Calculated properties

BEEF-vdW run on CTAS (Ca3Al3Si2TaO14) finished: calculated E_gap = 4.63 eV
evGW0@PBEsol run on Ba2CaSeO6 (No. 225) finished: calculated E_gap = 4.81 eV
HSE run on Cd3Zn3S2Se4 (No. 156), +1.6% uniaxial strain along [1-100], other dimensions held finished: calculated E_gap = 1.73 eV
HSE12s run on Sc2ZrN3 (No. 71), -1% uniaxial strain along [010] finished: calculated E_gap = 0.00 eV
r²SCAN run on Zn5S3SeTe (No. 160), -1.5% biaxial strain in the (10-10) plane finished: calculated E_gap = 0.74 eV
OFR2 run on Hf2Nb2Ga (No. 139) finished: calculated E_gap = 0.00 eV
LAK run on Pd2Al (No. 36) finished: calculated E_gap = 0.00 eV
HISS run on PdAl3 (No. 11) finished: calculated E_gap = 0.00 eV
PBEsol+DMFT run on Co6N (No. 162) finished: calculated E_gap = 0.00 eV
HSE run on RbKO2 (No. 15) finished: calculated E_gap = 3.69 eV
r²SCAN run on YSc5AlN7 (No. 160), -3% uniaxial strain along [1-100] finished: calculated E_gap = 0.34 eV
HSE run on CsKPF6 (P3m1) finished: calculated E_gap = 0.00 eV
HSE run on MoPtAl2 (No. 123), -2% biaxial strain in the (001) plane finished: calculated E_gap = 0.00 eV
HSE run on ZrTa7 (No. 123) finished: calculated E_gap = 0.00 eV
r²SCAN50 run on CdZn2S3 (R3m) finished: calculated E_gap = 5.40 eV
rVV10 run on Zr3SSe5 (No. 156), at 2 GPa (remark: doubtful: the gap is so narrow that the bands may be crossed or inverted) finished: calculated E_gap = 0.11 eV
DD-RSH-CAM run on CsAg2RhCl6 (No. 148) finished: calculated E_gap = 5.33 eV
HISS run on Ba2AgCu (No. 160), -3% biaxial strain in the (11-20) plane, other dimensions held finished: calculated E_gap = 0.00 eV
PBE0 run on rock-salt MgSe (Fm-3m), at 4.5 GPa finished: calculated E_gap = 3.49 eV; vs expt.: MgSe (zinc blende, F-43m) at ambient pressure: band gap 4.05 eV (300 K)
HSE12 run on BaSrCa2Cu (P4/mmm) finished: calculated E_gap = 0.00 eV
evGW0@r²SCAN run on MgB2GeO6 (No. 148) finished: calculated E_gap = 7.86 eV
HSE run on InGaAlSb3 (No. 156) finished: calculated E_gap = 0.54 eV
GAM run on Pd3PtPb4 (No. 6), on the lattice of Pd3PtSn4 finished: calculated E_gap = 0.00 eV
LDA (VWN) run on InAlPAs (No. 156) finished: calculated E_gap = 1.00 eV
HSE run on Mg3ZnSe4 (No. 166), at 5 GPa finished: calculated E_gap = 1.82 eV
HSE run on SrZrAu2Zn2 (No. 164) finished: calculated E_gap = 0.00 eV
HSE run on Co2FeAl (P4/mmm) finished: calculated E_gap = 0.00 eV
DFT-LDA run on NbMo2Se2Te4 (P3m1), -4.5% biaxial strain in the (0001) plane, other dimensions held finished: calculated E_gap = 0.00 eV
HSE run on InB4N4P (No. 160) finished: calculated E_gap = 0.00 eV
HSE run on IrZn6 (No. 225) finished: calculated E_gap = 0.00 eV
HSE run on Ti3Pt2PdCu2Al (No. 38) finished: calculated E_gap = 0.00 eV
HSE run on InGaZnO4 (indium gallium zinc oxide) (No. 160), -3% biaxial strain in the (11-20) plane finished: calculated E_gap = 3.06 eV; vs expt.: unstrained InGaZnO4 (R-3m): band gap 3.27 eV (powder, optical gap)